Calculated properties

[DD-r2SCANH] Be2SiO4 in R-3: theoretical band-gap energy = 10.11 eV; vs measured: band gap = 8.5 eV (single crystal, 300 K, estimate from VUV reflection and luminescence excitation spectra)
[HSE06] AlSb2 in Cmc21: theoretical band-gap energy = 0.95 eV
[HSEsol] stannite-type Cu2HgSiTe4: theoretical band-gap energy = 0.87 eV
[HSE06] FeW4(N2)2(N3)22Br in P1: theoretical band-gap energy = 0.54 eV
[HSE06] Cs2Cu3GaS4 in Ibam: theoretical band-gap energy = 2.77 eV
[r2SCAN+rVV10] KTaN2 in R-3m: theoretical band-gap energy = 1.41 eV; vs measured: KTaN2 (Pbca): band gap = 2.5 eV (powder, diffuse reflectance)
[HSE06] Li2CaSiS4 in I-42m: theoretical band-gap energy = 3.71 eV
[HSEsol] Mg4Al6O12Te in I-43m: theoretical band-gap energy = 4.44 eV
[HSE06] KTa(BO3)2 in Pa-3: theoretical band-gap energy = 5.36 eV
[HSE06] Be2ZnP6 in P-1: theoretical band-gap energy = 1.65 eV
[HSE06] Ag2PbSe3 in Cc: theoretical band-gap energy = 0.06 eV
[HSE06] LiCa4AgAs2Se2 in Pmmn: theoretical band-gap energy = 1.37 eV
[HSE06] Be2TeSe in I-42d: theoretical band-gap energy = 2.93 eV
[r2SCANh] Cu15AuB16S32 in P-4: theoretical band-gap energy = 2.62 eV
[HSE06] TlLu7Ge4O20 in P-1: theoretical band-gap energy = 3.67 eV
[HSE06] h-BN-type zinc oxide in P63/mmc: theoretical band-gap energy = 2.70 eV; vs measured: ZnO (P63mc): band gap = 3.2 eV (bulk)
[HSE06+D3] mercuric iodide in Ibam: theoretical band-gap energy = 2.15 eV; vs measured: HgI2 (red, P42/nmc): band gap = 2.2 eV (approximate value)
[G0W0 with spin-orbit coupling] CdSiTe3 in I-42d: theoretical band-gap energy = 2.13 eV
[r2SCAN+rVV10] Cs7SiAs7S15 in P1: theoretical band-gap energy = 2.14 eV
[HSE06] Ca2PaN3 in C2/c: theoretical band-gap energy = 2.57 eV
[HSE06] LiTaTeO6 in R3: theoretical band-gap energy = 4.22 eV
[r2SCAN+D4] boron nitride in Fmm2: theoretical band-gap energy = 4.01 eV; vs measured: BN (phase not stated): band gap = 6.4 eV (300 K, indirect)
[r²SCAN] BiNb3O9 in P21/m: theoretical band-gap energy = 2.64 eV
[GW (G0W0@r2SCAN)] InAlSb2 in I-42d, start: r²SCAN: theoretical band-gap energy = 1.40 eV